DFT results

C13H9BrN2O2S (P21/c, monoclinic) / r2SCAN+D3(BJ)-ATM / volume: 10.9 Å³/atom; vs observed: volume 11.37 Å³/atom (294 K, diffraction)
CoPdNi6 (P-6m2, hexagonal) / PBEsol+DMFT / largest lasting moment of a d shell in the paramagnet: 1.436 μB / largest instantaneous moment of a d shell: 1.822 μB / mass enhancement of the quasiparticles: 2.635
HfTiSe2Te2 (P3m1, trigonal) / rev-vdW-DF2 / volume: 25.8 Å³/atom
Sr3HfTiO7 (I4mm, tetragonal), (110) biaxial strain, ε∥ = +2.25%, ε⊥ = 0 / r2SCAN meta-GGA / mean distance to the nearest neighbour: 2.169 Å / shortest distance from Ti to its first shell of neighbours: 1.937 Å / longest distance from Ti to its first shell of neighbours: 2.032 Å
Al4CO4 (Cmc21), +1% uniaxial strain along [001] / DFT-LDA (remark: doubtful) / hole mass (harmonic mean over directions): 5.845 m_e
Bi6Se5 (C2/m, monoclinic) / DFT (PBEsol) (remark: without LO-TO splitting) / highest zone-center phonon frequency: 130 cm-1
Nb2AuAl3 (R-3m, rhombohedral), in the unit cell of Nb2NiAl3 / r2SCAN meta-GGA / elastic constant C44: 146.7 GPa / Poisson's ratio (Hill average): 0.241 / longitudinal speed of sound in a polycrystal: 6.988 km/s / transverse speed of sound in a polycrystal: 4.085 km/s / elastic Debye temperature: 549.1 K
C3H7NO2Te (P212121, orthorhombic) / DFT-LDA / calculated band gap: 3.33 eV
2H-WTe2 (P63/mmc), -1.5% uniaxial strain along [11-20] / HLE17 (remark: doubtful) / onset of strong absorption (10 per μm): 1.309 eV
RhPd3 (Pmmm) / HSE12s (remark: doubtful) / density of states within about 0.2 eV of the Fermi level: 0.419 states/eV per atom / largest spin moment on one atom: 1.743 μB
cesium tribromocuprate(II) (I4/mmm, tetragonal), +2.4% [001] uniaxial strain, lateral dimensions fixed / HSE06 hybrid DFT / calculated smallest direct gap: 0.766 eV / energy relative to the unstrained cell: 1.239 meV/atom / uniaxial stress, positive in tension: 0.432 GPa
SrBi2O4 (C2/m), -3% biaxial strain in the (100) plane, other dimensions held / HSE06+D3 / calculated band gap: 3.89 eV
RuSn2 (Fm-3m, cubic) / rSCAN / formation energy: -0.01 eV/atom
KBiZr2O6 (R3) / PET-MAD-S 1.6 (machine-learned potential) / volume: 14.3 Å³/atom
Y2ZnHfO6 (C2/m, monoclinic) / HSE06 hybrid DFT / density: 6.833 g/cm³ / mean distance to the nearest neighbour: 2.073 Å / lattice constant a: 9.888 Å / lattice constant b: 5.548 Å / lattice constant c: 5.428 Å / β of the conventional cell: 122.3 °
Mn3Pd5 (P4/mmm, tetragonal), ferromagnetically ordered / r2SCAN meta-GGA / net magnetic moment: 1.76 μB/atom